Q: What does GGA-PBE give for the hafnium nickel antimonide HfNi2Sb in P63/mmc?
A: The computed E_g is 0.00 eV.

Task: estimate the GGA-PBE result for Zr2GeSiO8 in I-4.
Answer: electron effective mass m* 1.58 m₀

Q: What does revPBE give for MgZn2S2Se in P3m1 (-1.5% biaxial strain in the (0001) plane)?
A: The cell volume per atom is 22.4 Å3/atom.

Task: estimate the GGA-PBEsol result for Cs2HfI6 in Fm-3m (+3% biaxial strain in the (110) plane, other dimensions held).
Answer: nearest-neighbor distance averaged over all atoms 3.111 Å, minimum distance from Hf to its nearest neighbors 2.833 Å and distance from hafnium to the furthest atom in its first coordination sphere 2.841 Å

Q: What does GGA-PBE give for InAlPAs in P3m1?
A: The formation energy is -0.37 eV per atom.

Q: What does DFT-LDA give for Mg2ZnO3 in C2/m (C2/m order with 44% unlike pairs) (remark: doubtful: it includes the strain energy of another functional's geometry)?
A: The energy relative to the C2/m ordering with 50% unlike pairs is 3.774 meV atom⁻¹.

Measurements on unstrained CoCr2O4 (Fd-3m) find a volume of 10.34 Å³/atom (diffraction).
Task: estimate the PET-OMat-S (machine-learned potential) result for cobalt chromite (CoCr2O4) in F-43m ((111)-plane biaxial strain: -1.5%).
Answer: cell volume per atom 10.7 Å3/atom

Q: What does PET-MAD-S 1.6 (machine-learned potential) give for Al3Sb2As in P3m1?
A: The cell volume per atom is 27.3 Å3/atom.

Task: estimate the GGA-PBE result for SbIn2Bi3 in P-6m2.
Answer: ρ 8.356 g/cm³, nearest-neighbor distance averaged over all atoms 3.177 Å, lattice parameter a 4.316 Å, lattice parameter c 12.05 Å and average nearest-neighbor distance at the 6-coordinate Bi site 3.201 Å

Q: What does r2SCAN+rVV10 give for ordered Sn0.5Ge0.5Se2 in P-3m1 (applied [0001]–[1-100] shear of +1.5%)?
A: The near-Fermi-level density of states (DOS, window half-width ≈ 0.4 eV) is 0.198 states/eV per atom.

Task: estimate the GGA-PBE result for the scandium yttrium aluminum oxide Sc2YAlO6 in R3.
Answer: ρ 4.258 g/cm³, nearest-neighbor distance averaged over all atoms 2.016 Å, lattice parameter a 5.342 Å, lattice parameter c 14.29 Å and average nearest-neighbor distance at the 3-coordinate Y site 2.178 Å

Task: estimate the GGA-PBEsol result for a free-standing 2D crystal of ordered MoS1.5Se0.5 (at the lattice parameters of Ge2S3Se).
Answer: near-Fermi-level density of states (DOS, window half-width ≈ 0.2 eV) 0.396 states/eV per atom